{"compound": "BaCaZrTiO6", "space_group": "F-43m", "method": "rigid-ion Morse (force field)", "remark": "without LO-TO splitting", "ω_max(Γ) [1/cm]": 919}
{"compound": "MgSiO3", "space_group": "C2/m", "method": "GGA-PBE", "remark": "without LO-TO splitting", "ω_max(Γ) [1/cm]": 1006, "observed": "MgSiO3 (R-3): highest zone-centre phonon 802 cm⁻¹ (powder, 293 K, Raman spectroscopy)"}
{"compound": "39R-silicon carbide", "system": "+1.5% strain applied along the [0001] axis", "method": "CHGNet 0.3.0 (machine-learned potential)", "volume [A^3/atom]": 11, "observed": "unstrained SiC (P3m1): volume 10.33 Å³/atom (diffraction)"}
{"compound": "Pb4CI4", "space_group": "I4/mmm", "method": "r²SCAN", "volume [A^3/atom]": 32}
{"compound": "FePt2Ni", "space_group": "P4/mmm", "system": "(110)-plane biaxial strain: +3%, cell clamped out of plane", "method": "GGA-PBEsol", "average nearest-neighbour interatomic distance [Å]": 2.691, "minimum first-shell distance around Pt [Å]": 2.691, "longest Pt bond length in the first coordination shell [Å]": 2.775}
{"compound": "wurtzite boron arsenide", "space_group": "P63mc", "system": "(0001)-plane biaxial strain: +2.4%, cell clamped out of plane", "method": "GGA-PBE", "theoretical Eg (direct) [eV]": 1.638, "observed": "unstrained BAs (F-43m): smallest direct gap 4.12 eV (298 K, ellipsometry)"}
{"compound": "PbCdSSe", "space_group": "P63mc", "system": "ε = -2.25% along [0001], all other strain components zero", "method": "GGA-PBE", "lowest ω_opt(Γ) (< 0 if imaginary) [1/cm]": 13.78}
{"compound": "cubic potassium tantalate", "method": "GGA-PBE", "mass per unit volume [g/cc]": 6.808, "average nearest-neighbour interatomic distance [Å]": 2.181, "lattice constant a [Å]": 4.029, "avg. NN distance at the Ta site (6 neighbors) [Å]": 2.014, "observed": "density 7.015 g/cm³ (cubic, single crystal), a = 3.99 Å (perovskite, cubic perovskite cell)"}